First-principles data

MACE-MPA-0 (machine-learned potential) gives Ti3NbB4 (Pm) a lowest ω_opt(Γ) (< 0 if imaginary) of 200.9 cm^-1.

PET-MAD-S 1.6 (machine-learned potential) gives SrC2N2Se2 (C2/c) (-1.2% uniaxial strain along [001]) a mean atomic volume of 21 Å^3/atom.

PW91 predicts that fcc Al has a density of states at the Fermi level of 0.416 states/eV per atom and an avg. Fermi velocity vF of 14.42 10⁵ m/s.

PET-OMat-S+D3(BJ) (machine-learned potential) predicts that MoSSe (P63mc) has a lowest ω_opt(Γ) (< 0 if imaginary) of 27.36 cm^-1.

DFT (LDA) gives W3MoO12 (P4/mmm) (remark: doubtful: the gap is so narrow that the bands may be crossed or inverted) a computed bandgap energy of 0.1 eV.

DFT-PBE predicts that InAlAsN (Pmm2) (-1.5% biaxial strain in the (001) plane) (remark: doubtful: the k-mesh, or the interpolation on it, may be too coarse) has a near-Fermi-level density of states (DOS, window half-width ≈ 0.2 eV) of 0.269 states/eV per atom.

DFT (LDA) predicts that InGaSe2 (I4/mcm) (+1.6% uniaxial strain along [100]) has a c lattice constant of 6.193 angstrom, a ρ of 6.001 g cm⁻³, a ⟨dNN⟩ of 2.588 angstrom, a shortest bond length from In to its first coordination sphere of 3.097 angstrom and a longest In bond length in the first coordination shell of 3.315 angstrom. Experiment gives unstrained InGaSe2 (I4/mcm) a = 8.051, c = 6.317 Å (X-ray diffraction).

DFT (LDA) gives CsIn4Se3 (P4/mmm) a density of states at the Fermi level of 0.401 states/eV per atom.

DFT-r2SCAN predicts that Hf4CN (I-4m2) has a near-Fermi-level density of states (DOS, window half-width ≈ 0.2 eV) of 0.355 states/eV per atom.

GW (G0W0@PBE) predicts that PbAs2S2Te2 (R-3m) has a computed bandgap energy of 0.6 eV.

DFT-r2SCAN predicts that Ge2SiN4 (Cc) (-1% uniaxial strain along [010]) has a conduction-band effective mass of 0.31 m₀.

rev-vdW-DF2 predicts that SnZn3S4 (Pm) has a mh* (harmonic average over directions) of 1.421 m₀.

PET-OMat-S (machine-learned potential) gives Ni3Pt2Mn (P4/mmm) a Hill-averaged shear modulus GH of 75.07 GPa, a Young's modulus E in the Hill approximation of 198.4 GPa, a C11 of 313.0 GPa, a C12 of 116.8 GPa, a C13 of 152.8 GPa and a C33 of 211.3 GPa.

DFT-r2SCAN predicts that MoSeTe (P-6m2) (remark: doubtful: it includes the strain energy of another functional's geometry) has a formation enthalpy of -0.5 eV/atom.

DFT-PBEsol gives CsCl-type YAu a C44 of 37.56 GPa, a directionally averaged bare plasma frequency of 5.378 eV, a ρ0λ averaged over transport directions of 11.85 10⁻¹⁶ Ω m², a VRH Poisson's ratio of 0.348, a longitudinal sound speed in the polycrystalline material of 3.626 km s⁻¹ and a polycrystalline transverse sound velocity of 1.751 km s⁻¹.

WC gives YAlN2 (R-3m) a mean atomic volume of 11 Å^3/atom.